First-principles data

| formula | symmetry | case | method | remark | result | observed |
|---|---|---|---|---|---|---|
| As3S3O2 | I4/mmm | - | r2SCAN+D3(BJ) | - | E_f -0.37 eV/atom | - |
| NiPt2Zr3Ge3 | P3m1 | - | PBEsol | - | cell volume per atom 18.3 Å³ per atom | - |
| Nb8Cd | I4/mmm | - | HISS | - | calculated VBM–CBM gap 0.00 eV | - |
| MnNi12Ag3 | P4/mmm | - | PBEsol | without LO-TO splitting | top zone-centre optical mode 288 cm⁻¹ | - |
| Pd2SrBa3O6 | C2 | - | PBEsol | - | cell volume per atom 16.5 Å³ per atom | - |
| In2AlN2Sb | P-3m1 | - | TASK | - | density of electronic states g(E) within roughly 0.2 eV on either side of the Fermi level 0.151 states/eV per atom | - |
| Ba5As2OSe | P4/mmm | - | SevenNet-0 (machine-learned potential) | - | isotropic shear modulus μ (Hill approximation) 14.02 GPa; isotropic Young's modulus in the Voigt–Reuss–Hill (VRH) scheme 35.78 GPa; C11 55.55 GPa; C12 16.34 GPa; C13 13.95 GPa; C33 42.34 GPa | - |
| Ge4SO7 | R3 | - | PBEsol | - | E_f -1.22 eV/atom | - |
| Ag2CaSi2 | I4/mmm | under biaxial strain of +1.2% in the (100) plane | HSE06 | - | density of electronic states g(E) within roughly 0.2 eV on either side of the Fermi level 0.247 states/eV per atom; strain energy 2.946 meV per atom; average of the two in-plane principal stresses (tension taken as positive) 1.895 GPa | - |
| TiB4 | Immm | - | PBEsol+DMFT | - | largest paramagnetic-state d-shell local moment at long times 0.088 μB; largest instantaneous d-shell moment m_inst 1.541 μB; quasiparticle mass enhancement 1.081 | - |
| Hg3CdTe4 | I-42m | under biaxial strain of +1% in the (100) plane | PET-OMAD-S (machine-learned potential) | - | strain energy 0.605 meV per atom; average of the two in-plane principal stresses (tension taken as positive) 0.270 GPa | - |
| CdPb4Te5 | C2/m | - | MACE-MPA-0 (machine-learned potential) | without LO-TO splitting | top zone-centre optical mode 106 cm⁻¹ | - |
| NiPd3Fe4 | I4/mmm | under biaxial strain of +1.6% in the (001) plane | MGGAC | - | net spin moment 1.76 μB/atom | - |
| IrNb9 | C2/m | - | PBEsol | - | cell volume per atom 17.0 Å³ per atom | - |
| C6H10Te6 | C2 | at 6 gigapascals | rVV10 | - | density of electronic states g(E) within roughly 0.4 eV on either side of the Fermi level 0.187 states/eV per atom | - |
| AlAsO4 | C222_1 | -3% biaxial strain parallel to (001), zero out-of-plane strain | GLLB-SC | - | directionally averaged hole effective mass (harmonic mean) 3.282 m0 | - |
| B4NP2As | Pmm2 | at 1 GPa | vdW-DF3-opt2 | - | cell volume per atom 14.1 Å³ per atom | - |
| PrMo2Si2C | P4/mmm | -1.5% biaxial strain in the (001) plane | r2SCAN | - | length of lattice vector a 4.161 Å; unit cell dimension c 5.495 Å; crystallographic density D_x 7.000 g/cm³; mean distance to the closest neighbouring atom 2.303 Å; d_min(Mo–first shell) 2.080 Å; d_max from Mo to its first coordination shell 2.080 Å | unstrained PrMo2Si2C (tetragonal CeCr2Si2C-type, P4/mmm): a = 4.214, c = 5.409 Å |
| Ga2ZnMg3P2N8 | P1 | - | optB86b-vdW | - | calculated E_g (direct) 2.568 eV | - |
| Si2PN3 | P2_1 | lattice parameters set to Ge2PN3 values | HSE06 | - | lowest photon energy hν with α ≥ 10 μm⁻¹ 3.427 eV; R at 589 nm 21.55 %; optical constant n at 589 nm 2.733; k at 589 nm 0.000; optical constant n at 193 nm 2.536; k at 193 nm 1.653 | - |
| 21R-SiC | R3m | at 6 gigapascals | EDIP (force field) | - | cell volume per atom 10.1 Å³ per atom | SiC (P3m1) at ambient pressure: volume = 10.34 Å³/atom (diffraction) |
| TiSi2 | P6_422 | - | MS0 | - | cell volume per atom 14.1 Å³ per atom | TiSi2 (Fddd): volume = 14.14 Å³/atom (diffraction) |
| FeRu2V5 | I4/mmm | under uniaxial strain of +2% in the [001] direction, other dimensions fixed | MACE-MPA-0 (machine-learned potential) | - | strain energy 6.033 meV per atom; axial stress under uniaxial loading (tensile positive) 7.254 GPa | - |
| HgZn2MgS4 | I-4 | - | PET-MAD-S 1.6+D3(BJ) (machine-learned potential) | - | min. optical phonon freq. at Γ (imag. as negative) 49.71 cm⁻¹ | - |